Simulation summary

## iron nickel silicide Fe5NiSi2 (#115)
AM05 results
density of electronic states g(E) within roughly 0.2 eV on either side of the Fermi level: 0.634 states/eV per atom
degree of spin polarisation around EF: -0.92 %
largest atomic spin magnetic moment: 2.535 Bohr magnetons

## strontium osmium fluoride SrOsF6 (#166), in the BaOsF6 lattice
HSE06 results
calculated energy band gap: 2.19 eV

## scandium manganese zirconium oxide Sc2MnZrO6 (#146)
rigid-ion Morse (force field) results
Voigt–Reuss–Hill shear modulus: 82.51 GPa
Hill-averaged Young's modulus: 214.1 GPa
C11: 294.2 GPa
C12: 130.8 GPa
C13: 121.4 GPa
C33: 256.6 GPa

## S (#139)
BEEF-vdW results
density of electronic states g(E) within roughly 0.2 eV on either side of the Fermi level: 0.367 states/eV per atom
average Fermi velocity: 7.984 10⁵ m/s

## ScFeC2 (P4/nmm)
PBEsol results
mean atomic volume: 9.9 Å3/atom

## barium strontium scandium oxide BaSrSc4O8 (#162)
DSH results
calculated min. direct gap: 6.891 eV

## intermetallic Hf3Co2Ga3 (#189)
PET-OMat-S (machine-learned potential) results
remark: without LO-TO splitting
highest Γ-point phonon frequency: 224 1/cm

## NiAs-type TiTe (#194), at p = 3 GPa
N12 results
density of electronic states g(E) within roughly 0.2 eV on either side of the Fermi level: 0.514 states/eV per atom
average Fermi velocity: 2.276 10⁵ m/s

## MnSeO4 (#63), -0.75% (001) biaxial strain
HSE06 results
largest atomic spin magnetic moment: 4.596 Bohr magnetons
experiment: unstrained MnSeO4 (α, NiSO4 type, Cmcm): ordered moment 4.76 μB (for Mn, 5 K, neutron diffraction)

## SiSSe (#14)
r2SCAN+D3(BJ) results
remark: doubtful
harmonic mean of the directional hole effective masses: 1.781 m_e

## Sc4ZrS (C2/c)
MACE-MPA-0 (machine-learned potential) results
formation energy per atom: -0.54 eV atom⁻¹

## sodium indium iodide NaIn4I5 (#166), +3.6% (0001) biaxial strain
PET-OMat-S (machine-learned potential) results
mean atomic volume: 42.9 Å3/atom

## yttrium palladium antimonide YPd2Sb (#194)
PET-OMat-S (machine-learned potential) results
minimum optical phonon frequency ω_min at the Γ point (imaginary modes negative): 61.69 1/cm

## intermetallic FeRhPdGa (#216)
LDA results
magnetic moment: 0.84 μ_B/atom

## RbKSc2P2O (#107), in the RbKSc2As2O lattice
BEEF-vdW results
density of electronic states g(E) within roughly 0.2 eV on either side of the Fermi level: 0.155 states/eV per atom

## B6NP5 (#25), -3% (001) biaxial strain
r2SCAN results
electron effective mass m*: 0.37 m_e

## intermetallic WRh3 (#221)
HSE06 results
mean atomic volume: 13.9 Å3/atom
experiment: WRh3 (P63/mmc): volume 14.00 Å³/atom (diffraction)

## intermetallic LiNbIrAl (#111)
PET-OMat-S (machine-learned potential) results
transverse acoustic velocity vT in polycrystalline form: 2.988 km s⁻¹
ΘD (elastic): 402.4 K

## Y3PdNiCuIn3 (#174)
PBEsol results
remark: without LO-TO splitting
highest Γ-point phonon frequency: 197 1/cm

## BaCuSO (Pmmm), +1.5% uniaxial strain along [001]
HSE03+SOC results
mean atomic volume: 20.2 Å3/atom

## Sc3Pd2Al3Ga (P-6)
HSE06 results
density of electronic states g(E) within roughly 0.2 eV on either side of the Fermi level: 0.452 states/eV per atom

## iron carbide Fe2C (#140), at p = 12 GPa
r2SCAN results
magnetic moment: 1.45 μ_B/atom
experiment: Fe2C (ε) at ambient pressure: saturation moment per atom 1.15 μB

## γ-TaNO, -1.6% (100) biaxial strain
r2SCAN results
total energy per atom referenced to zero strain: 8.289 meV atom⁻¹
mean in-plane stress σ∥ (positive = tensile): -5.931 GPa

## HfS3 (P21/m), +3% uniaxial strain along [100]
PET-OMAD-S+D3(BJ) (machine-learned potential) results
mean atomic volume: 19.2 Å3/atom

## intermetallic Co4Ag3In3Sn2 (#160)
PET-OMat-S (machine-learned potential) results
remark: not the ground state
minimum optical phonon frequency ω_min at the Γ point (imaginary modes negative): 38.84 1/cm

## intermetallic Ta5V2 (#139)
PET-OMAD-S (machine-learned potential) results
minimum optical phonon frequency ω_min at the Γ point (imaginary modes negative): 30.45 1/cm

## cadmium lead sulfide CdPb4S5 (#139), under uniaxial strain of +2% in the [100] direction, other dimensions fixed
LDA results
calculated min. direct gap: 0.796 eV

## strontium iron selenide SrFe2Se6 (#162), at p = 1 GPa
PBEsol+SOC results
remark: doubtful: the cells may differ in a second way, such as a distortion that only some of them made, so their differences needn't come from the stated change
magnetic moment: 0.34 μ_B/atom

## Al6AsP5 (Cm), -1% uniaxial strain along [001]
PBEsol results
calculated min. direct gap: 1.568 eV

## CaTiN2O8 (#147)
r2SCAN results
bulk modulus B0: 79 GPa

## LaAgSeSO8 (#156), -1.2% (0001) biaxial strain
HSE06 results
calculated min. direct gap: 4.985 eV
total energy per atom referenced to zero strain: 1.650 meV atom⁻¹
mean in-plane stress σ∥ (positive = tensile): -1.101 GPa

## intermetallic ScMnCu2 (#123)
LDA results
magnetic moment: 0.47 μ_B/atom